Q: What does GGA-PBEsol give for L12 GaFe₃?
A: The M_orb for the most magnetic atomic species is 0.059 Bohr magnetons.

Q: What does RPA@r2SCAN give for ScB₃N₄ [Amm2, orthorhombic] (Ima2 ordered phase)?
A: The enthalpy of formation is -0.89 eV atom⁻¹.

Task: estimate the GGA-PBEsol result for SrBaLiO₆At [F4̄3m, cubic].
Answer: volume 13.6 Å3/atom

Q: What does r2SCAN+rVV10 give for Ni₂SSe₂ [R3̄m, rhombohedral] (at a pressure of 3 GPa)?
A: The volume is 15.4 Å3/atom.

Q: What does r²SCAN give for BaBiSeS [R3m]?
A: The enthalpy of formation is -1.17 eV atom⁻¹.

Task: estimate the PET-MAD-S 1.6 (machine-learned potential) result for La₄PSe₃ [I4/mmm, tetragonal].
Answer: volume 28.2 Å3/atom

Task: estimate the HSE result for Nb₄Ca₂Ba₃O₁₅ [P3m1, trigonal] (in the Ba₃Sr₂Nb₄O₁₅ lattice).
Answer: theoretical band gap 4.09 eV

In the lab, YbBr2 (Pnnm) shows a = 6.63, b = 6.93, c = 4.37 Å (diffraction, on the paper's own axes).
Q: What does HSE give for ytterbium(II) bromide [Pnnm, orthorhombic] (remark: doubtful: two programs disagree under PBEsol)?
A: The cell parameter a is 6.602 Å, the unit-cell parameter b is 6.864 Å and the nearest-neighbor distance averaged over all atoms is 2.875 Å.

Q: What does GGA-PBEsol give for Mg₄NaBa₃ [P4/mmm, tetragonal] (in the Ba₃SrMg₄ lattice)?
A: The theoretical band gap is 0.00 eV.

Q: What does r2SCAN+rVV10 give for boron monoselenide [R3m, rhombohedral]?
A: The volume is 16.3 Å3/atom.

Q: What does HISS give for Ga₆Ni₂Co₃Rh [I4/mmm, tetragonal] (remark: doubtful)?
A: The volume is 12.5 Å3/atom.

In the lab, Ga (Cmcm) shows a volume of 18.68 Å³/atom (257 K, diffraction).
Task: estimate the r2SCAN-L result for body-centered cubic gallium [Im3̄m, cubic].
Answer: volume 18.7 Å3/atom

Task: estimate the PBEsol+DMFT result for Rh₂La₂SiGeN₂ [Imma, orthorhombic] (at a pressure of 5 GPa).
Answer: theoretical band gap 0.00 eV

Task: estimate the MS-B86bl result for Ni₂TiPdGe₂ [P6̄m2, hexagonal].
Answer: mean density of states in a window of roughly ±0.2 eV centred on E_F 0.696 states/eV per atom

Q: What does GW (G₀W₀@HSE06) give for C₆H₁₄N₄O₄S₂ [P1̄, triclinic] (at a pressure of 0.5 GPa)?
A: The theoretical minimum vertical band gap is 6.014 eV.

Task: estimate the PET-OMat-S (machine-learned potential) result for AgCo4 [I4/m].
Answer: B_0 160 GPa